crystal & space group & system & theory & bulk modulus B0 [GPa] & measured \\
\hline
trigonal cadmium silicon arsenide & #156 & - & PET-MAD-S 1.6 (machine-learned potential) & 58 & - \\
wurtzite indium antimonide & - & - & DFT (LDA) & 47 & InSb (F-43m): bulk modulus = 48.1 GPa (single crystal, 0 K, ultrasonic pulses) \\
orthorhombic WGeSi & #43 & - & MACE-MPA-0 (machine-learned potential) & 259 & - \\
tetragonal Tl2Te5 & #87 & - & DFT-PBE & 11 & - \\
triclinic ScInAl2N4 & #1 & P1 ordering, 67% unlike pairs & PET-MAD-S 1.6 (machine-learned potential) & 164 & - \\
orthorhombic FeCoNi2 & #25 & - & MEAM (force field) & 198 & - \\
cubic ordered Sn0.125Si0.875 & #215 & - & MACE-MPA-0 (machine-learned potential) & 81 & - \\
wurtzite indium arsenide & - & - & PBEsol+D3(BJ) & 60 & InAs (zincblende, F-43m): bulk modulus = 60 GPa \\
cubic CuAl3 & #221 & - & PET-OMat-S (machine-learned potential) & 106 & - \\
orthorhombic Ag2InSn & #65 & - & PET-MAD-S 1.6 (machine-learned potential) & 60 & - \\
tetragonal Zr4IrCu3 & #123 & - & MACE-MPA-0 (machine-learned potential) & 119 & - \\
orthorhombic TiMoCu6 & #25 & - & PET-OMAD-S (machine-learned potential) & 163 & - \\
rhombohedral In3AlP2Sb2 & #160 & - & DFT-PBEsol & 54 & - \\
trigonal ordered GaSe0.5S0.5 & #164 & - & revPBE+D3(BJ) & 38 & - \\
hexagonal CoCu & #187 & - & MACE-MPA-0 (machine-learned potential) & 162 & - \\
monoclinic ordered Ta0.6Nb0.4C & #12 & - & MACE-MPA-0 (machine-learned potential) & 363 & - \\
tetragonal LiBeP & #129 & fixed LiBeAs cell & DFT-PBE & 40 & - \\
monoclinic Ga3Al2N2Sb3 & #8 & - & PET-OMat-S (machine-learned potential) & 71 & - \\
Pd & Fm-3m & - & DFT-PBE & 168 & bulk modulus = 180.8 GPa (300 K) \\
tetragonal CdBrI & #115 & - & DFT (LDA) & 22 & - \\
trigonal selenium & #152 & - & PBE+D3(BJ) & 29 & bulk modulus = 9.1 GPa (hexagonal, 298 K) \\
CsRbCl2 & P-3m1 & - & MACE-MPA-0 (machine-learned potential) & 12 & - \\
tetragonal Fe3Pt2Pd3 & #115 & - & PET-OMat-S (machine-learned potential) & 142 & - \\
HfCr3N4 & Cmmm & - & MACE-MPA-0 (machine-learned potential) & 209 & - \\